Simulation summary

| formula | space group | theory | remark | result | lab value |
|---|---|---|---|---|---|
| Co3PtSi4 | R3, No. 146 | PET-OMat-S (machine-learned potential) | - | elastic constant C44 71.41 GPa | - |
| trigonal tellurium | P3_121, No. 152 | PBEsol+D3 | doubtful | elastic constant C44 49.24 GPa; Poisson's ratio (Hill average) 0.230; longitudinal speed of sound in a polycrystal 3.338 km/s; transverse speed of sound in a polycrystal 1.976 km/s; elastic Debye temperature 205.3 K | C44 = 32.7 GPa (single crystal), Poisson's ratio = 0.33 (hexagonal), longitudinal speed of sound = 2610 m/s (hexagonal, 293 K), transverse speed of sound = 1.41 km/s (polycrystal, 98% dense, ultrasonic pulse-echo), Debye temperature = 153 K (low temperature limit) |
| TeMoO6 | P4mm, No. 99 | SevenNet-l3i5 (machine-learned potential) | - | elastic constant C44 59.31 GPa; Poisson's ratio (Hill average) 0.218; longitudinal speed of sound in a polycrystal 7.737 km/s; transverse speed of sound in a polycrystal 4.643 km/s; elastic Debye temperature 630.1 K | - |
| Ge3S5Se | P3m1, No. 156 | PBE+D3(BJ) | - | elastic constant C44 10.94 GPa; Poisson's ratio (Hill average) 0.256 | - |
| TiW3CN3 | P3m1, No. 156 | PET-OMat-S (machine-learned potential) | - | elastic constant C44 173.3 GPa; Poisson's ratio (Hill average) 0.260; longitudinal speed of sound in a polycrystal 6.624 km/s; transverse speed of sound in a polycrystal 3.775 km/s; elastic Debye temperature 574.0 K | - |
| InGaSb2 | P3m1, No. 156 | PBE | doubtful | elastic constant C44 18.57 GPa; Poisson's ratio (Hill average) 0.261; Vickers hardness (empirical estimate) 3.407 GPa; longitudinal speed of sound in a polycrystal 3.612 km/s; transverse speed of sound in a polycrystal 2.055 km/s; elastic Debye temperature 211.5 K | - |
| InAlAsSb | P3m1, No. 156 | PET-MAD-S 1.6 (machine-learned potential) | - | elastic constant C44 19.37 GPa; Poisson's ratio (Hill average) 0.295; Vickers hardness (empirical estimate) 3.822 GPa; longitudinal speed of sound in a polycrystal 4.236 km/s; transverse speed of sound in a polycrystal 2.282 km/s; elastic Debye temperature 247.1 K | - |
| bcc iron | Im-3m, No. 229 | PBEsol | - | elastic constant C44 125.4 GPa; largest spin moment on one atom 2.084 μB; transverse speed of sound in a polycrystal 3.450 km/s; elastic Debye temperature 518.7 K | C44 = 116 GPa (α (ferrite), single crystal), ordered moment = 2.2 μB (for Fe, polarized neutron diffraction), transverse speed of sound = 3.29 km/s (298 K, isotropic medium value), Debye temperature = 470 K (α) |